Computed values

compound, symmetry, system, theory, result, lab value
beta-indium monoselenide, P6₃/mmc, -, r2SCAN+rVV10, formation energy from the elements -0.65 eV atom⁻¹, InSe (phase not stated): formation enthalpy = -0.622 eV/atom
Ti9O17, Cm, -, DFT (r2SCAN), mean atomic volume 11.5 Å3/atom, Ti9O17 (P-1): volume = 10.45 Å³/atom (diffraction)
potassium lanthanum iridium oxide K₃LaIr₆O₁₉, R3, -, DFT (r2SCAN), "maximum on-site magnetic moment 0.45 μB; volume magnetization μ0M 0.00 T; Fermi-level spin polarization magnitude 0.00 %; lowest energy among non-FM spin configurations, referenced to FM -6 meV per magnetic atom", -
palladium zinc silicide Pd₉Zn₉Si₂, P2₁/c, -, DFT (PBEsol), mean atomic volume 14.3 Å3/atom, -
CdGeIn₂N₄, Pmn2₁, -, r2SCAN+rVV10, magnetization M 0.00 μB/atom, -
PbS2, P-3m1, -, r2SCAN+rVV10, ρ_calc 6.18 g/cm³; E_hull (compound itself excluded from the hull) 359 meV atom⁻¹; E_coh 3.17 eV atom⁻¹, -
β-gallium oxide, C2/m, -, hybrid DFT (HSE06), formation energy from the elements -1.96 eV atom⁻¹, formation enthalpy = -1080 kJ/mol (298 K)
Sr2ScAsO6, Fm-3m, -, hybrid DFT (HSE06), theoretical min. direct gap 5.30 eV; theoretical electronic band gap Eg with SOC included 5.22 eV, -
C₂N₃SiZr₄, P3m1, -, DFT (r2SCAN), ρ_calc 6.32 g/cm³; E_coh 7.06 eV atom⁻¹; DOS(EF) 0.204 per eV per atom, -
titanium silver nitride Ti₂AgN, P3̄m1, -, DFT (r2SCAN), formation energy from the elements -1.02 eV atom⁻¹, -
OS₄Zn₅, Cmc2₁, ion: Mn2+, "a hybrid's calculation of manganese's light (HSE06 ΔSCF on r2SCAN+U's structure, scaled to measurement)", Mn²⁺ photoluminescence (PL) energy 2.32 eV, -
NiCu₃Al₄ intermetallic, R3̄m, -, DFT (r2SCAN), formation energy from the elements -0.33 eV atom⁻¹, -